rhombohedral ordered Mg0.5Hg0.5O (space group R-3m), temperature: 300 / self-consistent phonons (a learned potential corrected by r2SCAN, on DFT's structure as the potential relaxed it when warm) / static frequency of the softest supercell mode at 300 K from SCPH with an r2SCAN-corrected MLIP 45 cm⁻¹ / static ω of the softest cell-doubling phonon (T = 300 K, SCPH, r²SCAN-corrected ML potential) 45 cm⁻¹ / static frequency of the lowest Γ-point optical phonon at 300 K from SCPH with an r2SCAN-corrected potential 131 cm⁻¹ / SCPH static frequency of the lowest Γ-point optical mode (if polar) at 300 K with an r2SCAN-corrected MLIP 131 cm⁻¹ / anharmonicity score σ^A with quantum zero-point fluctuations at 300 K from SCPH using an r2SCAN-corrected machine-learned potential 0.22 / SCPH volume V at T = 300 K with an interatomic potential corrected to the r2SCAN level 13.51 Å^3/atom
chalcopyrite AgGaS2 (space group I-42d), temperature: 300 / self-consistent phonons (a learned potential corrected by r2SCAN, on DFT's structure as the potential relaxed it when warm) / static frequency of the softest supercell mode at 300 K from SCPH with an r2SCAN-corrected MLIP 27 cm⁻¹ / static ω of the softest cell-doubling phonon (T = 300 K, SCPH, r²SCAN-corrected ML potential) 34 cm⁻¹ / static frequency of the lowest Γ-point optical phonon at 300 K from SCPH with an r2SCAN-corrected potential 33 cm⁻¹ / SCPH static frequency of the lowest Γ-point optical mode (if polar) at 300 K with an r2SCAN-corrected MLIP 33 cm⁻¹ / anharmonicity score σ^A with quantum zero-point fluctuations at 300 K from SCPH using an r2SCAN-corrected machine-learned potential 0.27 / SCPH volume V at T = 300 K with an interatomic potential corrected to the r2SCAN level 21.70 Å^3/atom; vs measured: volume = 21.30 Å³/atom (diffraction)